| crystal | space group | system | method | remark | result | experimental value |
|---|---|---|---|---|---|---|
| SrPbSSe | P4/mmm | - | PBEsol | - | theoretical smallest direct gap 0.780 eV | - |
| TiIrCoIn | F-43m, cubic | fixed ScIrCoIn cell | r2SCAN | - | mean NN distance 2.733 Å; mean Ti-site bond distance (CN = 8) 2.733 Å | - |
| Rb$_2$AgSb | Cmcm, orthorhombic | - | r2SCAN | doubtful | hole eff. mass (directional harmonic avg.) 2.315 m_e | - |
| Na$_2$CdSnO$_4$ | I-4, tetragonal | - | MACE-MPA-0 (machine-learned potential) | - | formation energy -1.6 eV/atom | - |
| rocksalt titanium carbide | Fm-3m, cubic | +1.5% [110] uniaxial strain | LDA | without LO-TO splitting | highest phonon wavenumber at q = 0 (without LO–TO splitting) 558 cm^-1 | - |
| BaMgGaSn$_2$ | I-4m2, tetragonal | - | PBEsol+SOC | - | density of states within about 0.2 eV of the Fermi energy 0.454 states/eV per atom | - |
| YZrAl4 | F-43m | - | SOGGA | - | softest optical mode frequency at q = 0 (negative if unstable) 160.0 cm^-1 | - |
| MgLu2SiO6 | R-3 | - | PBEsol | doubtful: two programs disagree under PBEsol | total (electronic + ionic) dielectric constant 24 | - |
| ordered BCl$_{1.5}$I$_{1.5}$ | P-6, hexagonal | - | HSE06+BSE | - | binding energy E$_{bind}$ of the lowest momentum-direct exciton 2.484 eV; lowest optically allowed excitonic transition energy 2.650 eV | - |
| Pb2CdSn3Se6 | C2/m | - | PBEsol | - | mean Se-site bond distance (CN = 6) 2.982 Å | - |
| Mg4Pt3AuGa2 | C2 | +3% biaxial strain in the (001) plane | r2SCAN | without LO-TO splitting | highest phonon wavenumber at q = 0 (without LO–TO splitting) 278 cm^-1 | - |
| NiCu$_2$Zn | P4/mmm, tetragonal | - | LAK | - | theoretical band gap 0.0 eV | - |
| ordered Hg$_{0.2}$Zn$_{0.8}$S$_{0.2}$Se$_{0.8}$ | R3m, rhombohedral | biaxially strained by -1% in the (10-10) plane | r2SCAN | - | softest optical mode frequency at q = 0 (negative if unstable) 20.27 cm^-1 | - |
| Nb6NiPt | Pm-3 | - | HSE06 | - | formation energy -0.3 eV/atom | - |
| TiAg | P-6m2, hexagonal | m/n superlattice, m = 1, n = 1 | PBEsol+DMFT | - | largest persistent d-electron local moment in the paramagnet 0.331 μB; largest instantaneous d-shell magnetic moment 1.726 μB; mass enhancement m*/m 1.277 | - |
| PdCu3 | I4/mmm | - | LDA | - | volume per atom 12 Å^3/atom | PdCu3 (P4/mmm): volume = 12.50 Å³/atom (diffraction) |
| Ga$_2$CO | P-4m2, tetragonal | - | SevenNet-l3i5 (machine-learned potential) | - | volume per atom 12 Å^3/atom | - |
| SrMgZnGa$_2$ | I-4m2, tetragonal | at p = 2 GPa | r²SCAN+D3(BJ) | - | density of states within about 0.2 eV of the Fermi energy 0.378 states/eV per atom | - |
| copper stannate | Pmma, orthorhombic | - | r²SCAN+D3(BJ) | - | volume per atom 11 Å^3/atom | - |
| Ti$_6$In$_2$N | P-3m1, trigonal | - | WC | - | density of states within about 0.2 eV of the Fermi energy 1.236 states/eV per atom | - |
| BaSc$_2$S$_2$Se$_2$ | Cccm, orthorhombic | - | PET-OMAD-S (machine-learned potential) | - | formation energy -1.8 eV/atom | - |
| ordered CaGa$_{0.5}$Al$_{0.5}$ | Cmcm, orthorhombic | - | PBEsol | - | softest optical mode frequency at q = 0 (negative if unstable) 96.92 cm^-1; electron-phonon coupling strength λ 0.473; conduction-electron mean free path at 300 K 5.183 nm | - |
| ordered CaC$_2$N$_2$Se$_{0.5}$S$_{1.5}$ | P1, triclinic | - | PBEsol | - | average ε$_∞$ 4.000; zero-frequency electronic refractive index (directional average) 2.000 | - |
| TaTi2W3 | P4/mmm | - | r2SCAN | - | density of states within about 0.2 eV of the Fermi energy 1.287 states/eV per atom; unscreened plasma energy averaged over polarisation directions 7.385 eV; ab-plane unscreened plasma frequency 7.652 eV; intraband plasma energy for polarisation parallel to the c axis 6.819 eV; direction-averaged ρλ 4.993 10⁻¹⁶ Ω m²; bulk resistivity × MFP, basal plane 4.538 10⁻¹⁶ Ω m² | - |